## MnCo$_2$Au(110) surface (Pmm2), 6.4 Å slab
DFT (PBE) results
surface energy: 1.48 J/m²

## MoGaAs (I4mm)
PET-OMat-S (machine-learned potential) results
energy of formation: -0.18 eV per atom

## NbCu(10$\bar{1}$0) surface (P6$_3$/mmc), 13.8 Å slab
DFT (PBE) results
work function: 4.64 eV

## HfZr$_2$N$_3$(10$\bar{1}$0) surface (P$\bar{3}$m1), 8.3 Å slab
DFT (PBEsol) results
mean distance to the nearest neighbour: 2.140 Å
distance between the film's outermost nuclei: 7.029 Å
shortest distance between two atoms: 2.021 Å

## Cd$_2$HfZrO$_6$ (R3)
DFT (PBE) results
mean electronic relative permittivity: 4.884
long-wavelength refractive index (mean over directions): 2.210
birefringence (extraordinary less ordinary index): -0.080

## α-tungsten(110) surface, 11.2 Å slab
SCAN results
remark: doubtful: it includes the strain energy of another functional's geometry
surface energy: 3.56 J/m²
lab value: W (Im-3m): mean surface energy = 2.765 J/m²

## CuO (P42/mmc), (101) surface, 7.7 Å film
DFT-LDA results
density of states within about 0.2 eV of the Fermi level: 0.714 states/eV per atom

## In$_3$Al$_2$P$_3$As$_2$(010) surface (Cm), 6.1 Å slab
DFT (PBEsol) results
electron affinity: 4.82 eV

## Hf$_2$CuAl$_3$(010) surface (Cm), 4.3 Å slab
DFT (PBE) results
work function: 4.52 eV

## HfTiN(100) surface (Pmn2$_1$), 9.4 Å slab
DFT (PBE) results
remark: doubtful: it includes the strain energy of another functional's geometry
surface energy: 2.43 J/m²

## ordered W$_{0.5}$Mo$_{0.5}$Te$_2$ (P$\bar{6}$m2), bismuth at the tellurium position (BiTe) (next to 3 Mo), doped with 6.25% bismuth
rev-vdW-DF2 results
lattice constant a: 3.532 Å
lattice constant c: 14.07 Å
mean distance from the doped site to its 3 nearest neighbours: 2.878 Å
change in volume per atom: -0.342 %

## α-LiAlO2 (R-3m), neutral Al vacancy, 64-atom cell, from the pure elements
DFT (PBE) results
remark: doubtful: it includes the strain energy of another functional's geometry
defect formation energy: 11.44 eV

## GaAlAs2 (P1), In substituting for Ga (site 2 of 2), 1 in 8
HSE06@PBE results
computed widest gap near the Fermi level: 1.878 eV
computed gap between filled and empty levels: 1.878 eV

## stishovite (silica) (P4$_2$/mnm), (100) slab, 6.3 Å slab
HSE06@PBE results
computed band gap: 6.61 eV
lab value: bulk SiO2 (P42/mnm): optical gap = 8.75 eV (single crystal, 290 K, optical absorption threshold)

## In2Ga4P3Sb3 (Pmm2), neutral Sb vacancy (site 2 of 2), 24-atom cell
PBE+D4 results
density of states within about 0.4 eV of the Fermi level: 0.188 states/eV per atom

## Ni3C (R-3c)
PET-OMat-S (machine-learned potential) results
energy of formation: 0.03 eV per atom
lab value: Ni3C (hexagonal, R-3c): formation enthalpy = 36 kJ/mol (298 K)